Simulation summary

| formula | space group | system | theory | remark | result | lab value |
|---|---|---|---|---|---|---|
| orthorhombic RuNiGaAl intermetallic | Pmmm | aluminum-site silicon, 1 in 8 | optB88-vdW | - | density of states within about 0.4 eV of the Fermi energy 0.368 states/eV per atom | - |
| AuCu5 | Cmmm | (010) surface, 11.0 Å film | PET-MAD-S 1.6 (machine-learned potential) | - | surface formation energy 1.9 J/m^2 | - |
| CoPt4 | - | (10-11) film, about 7 Å thick ({733} on the underlying cubic axes), with Ir for the outermost Pt | vdW-DF-cx | - | magnetization M 0.6 μ_B/atom | - |
| tetragonal AgAl intermetallic | P4/mmm | (100) slab, 4.3 Å film | r²SCAN | - | density of states within about 0.2 eV of the Fermi energy 0.357 states/eV per atom | - |
| orthorhombic Ca2Pt3PdZn4 intermetallic | C222 | - | GGA-PBEsol | doubtful: it relaxed to a cell whose proportions differ from the given one's by over 8% | density of states within about 0.4 eV of the Fermi energy 0.303 states/eV per atom | - |
| cubic barium aluminum oxide (Ba3AlO) | Pm-3m | - | MACE-MPA-0 (machine-learned potential) | - | V/N 33 Å3/atom | - |
| rhombohedral NiCuAl3 intermetallic | R3m | (11-20) slab, 5.5 Å film | GGA-PBEsol | doubtful | density of states within about 0.2 eV of the Fermi energy 0.449 states/eV per atom | - |
| orthorhombic Pt2Al intermetallic | Pnma | - | r²SCAN | - | formation enthalpy -0.9 eV per atom | Pt2Al (Pmma): formation enthalpy = -264 kJ/mol (quoted from the de Boer 1988 and Pretorius 1991 compilations) |
| TaNbSi3C5 | P3m1 | W substituting for Ta, 1 in 4 | r²SCAN | - | a-axis lattice constant 3.174 Å; c-axis lattice parameter 13.60 Å; average distance from the dopant site to its 4 nearest neighbors 2.012 Å; change in average atomic volume -0.521 % | - |
| hexagonal CaLaPt4In2 intermetallic | P-6m2 | (11-20) slab, 6.9 Å film | r²SCAN | - | surface formation energy 1.1 J/m^2 | - |
| Cu2Sb-type MnAlGe | P4/nmm | Si substituting for Ge, 1 in 8 | GGA-PBEsol | - | density of states within about 0.4 eV of the Fermi energy 0.567 states/eV per atom; spin polarization around the Fermi energy -37.93 %; net spin magnetization integrated over the cell 14.29 μB; highest spin moment of any atom 1.816 μB | - |
| monoclinic indium telluride (In2Te5) | C2/m | - | HISS | - | electron effective mass 0.32 m0 | - |
| cesium thallium manganese chloride (Cs2TlMnCl6) | - | thin film exposing the (110) face, about 8 Å thick (on the ordered crystal's own axes), with I for the outermost Cl | PBEsol+U | doubtful | work function Φ 5.6 eV | - |
| Ba2SrSnO | P4/mmm | - | GGA-PBEsol | doubtful: the cell and its end members may not have kept one structure | mixing energy relative to Ba3SnO and Sr3SnO in the Pm-3m structure 19.44 meV/atom | - |
| hexagonal YPd2Al3 intermetallic | P6/mmm | aluminum-site nickel, 1 in 18 | HSE | - | substitutional energy 0.8 eV | - |
| cubic Ta2MoFe intermetallic | Fm-3m | (110) slab, 4.4 Å film | r²SCAN | - | surface formation energy 2.8 J/m^2 | - |
| SnSO | P213 | - | vdW-DF3-opt1 | doubtful: the gap is so narrow that the bands may be crossed or inverted | theoretical band gap 0.1 eV | - |
| monoclinic RbKSb2S4(100) slab | C2 | 7.6 Å film | AM05 | - | valence band maximum below the vacuum level 3.9 eV | - |
| monoclinic scandium bismuth oxide (ScBiO3) | P2_1/c | (001) slab, 3.8 Å film | r²SCAN+rVV10 | - | surface formation energy 0.7 J/m^2 | - |
| orthorhombic LaZnAl intermetallic | Pnma | (010) slab, 9.3 Å film | r²SCAN | - | surface formation energy 1.2 J/m^2 | - |
| La3CuAl3Si2 | P31m | neutral Cu interstitial, 27-atom cell | HSE | - | density of states within about 0.4 eV of the Fermi energy 0.303 states/eV per atom | - |
| trigonal cobalt aluminum silicide (Co2AlSi2) | P-3m1 | - | HSEsol | - | density of states within about 0.4 eV of the Fermi energy 0.226 states/eV per atom | - |
| monoclinic HgCN2 | P2_1/c | - | LDA | - | theoretical widest DOS gap near the Fermi level E_F 1.885 eV; theoretical energy gap between occupied and unoccupied states 1.885 eV | - |
| TaW | Fd-3m | (110) surface, 4.5 Å film | HSE | - | density of states within about 0.2 eV of the Fermi energy 0.741 states/eV per atom | - |